Calculated properties

Na2MoReO6 in P21/c was studied in r²SCAN+U, where its magnetic moment equals 0.00 μB per atom.

Sr6SnGe2 in Immm was studied in DFT (r2SCAN), where its magnetic moment equals 0.21 μB per atom.

melilite Sr2CoGe2O7 was studied in r²SCAN+U, where its magnetic moment equals 0.00 μB per atom. As measured, it has a saturation moment per atom of 0.275 μB (in a saturating field, along c, 1.4 K, pulsed-field magnetization).

CoTi2O5 (cobalt dititanate) in C2/c was studied in r²SCAN+U, where its magnetic moment equals 0.00 μB per atom.